{"formula": "FePt4Au", "sg": "P4/mmm", "xc": "r²SCAN", "atomic volume [Å^3/atom]": 15}
{"formula": "Sr3Rh2Zn9", "sg": "Immm", "xc": "r²SCAN", "atomic volume [Å^3/atom]": 20}
{"formula": "Ba2La2Mg2TiWO12", "sg": "P-3m1", "xc": "r²SCAN", "atomic volume [Å^3/atom]": 13}
{"formula": "YCd2", "sg": "P6/mmm", "xc": "r²SCAN", "atomic volume [Å^3/atom]": 24, "experiment": "YCd2 (P-3m1): volume 24.09 Å³/atom (diffraction)"}
{"formula": "ordered ZrIn0.8Ga0.2", "sg": "P4/mmm", "xc": "r²SCAN", "atomic volume [Å^3/atom]": 21}
{"formula": "ordered Cd0.5Zn0.5O", "sg": "Pc", "xc": "r²SCAN", "atomic volume [Å^3/atom]": 13}
{"formula": "Cs4Ca3PuCl12", "sg": "Im-3m", "xc": "r2SCAN+U", "atomic volume [Å^3/atom]": 33}
{"formula": "LaMgAg", "sg": "P-62m", "xc": "r²SCAN", "atomic volume [Å^3/atom]": 26}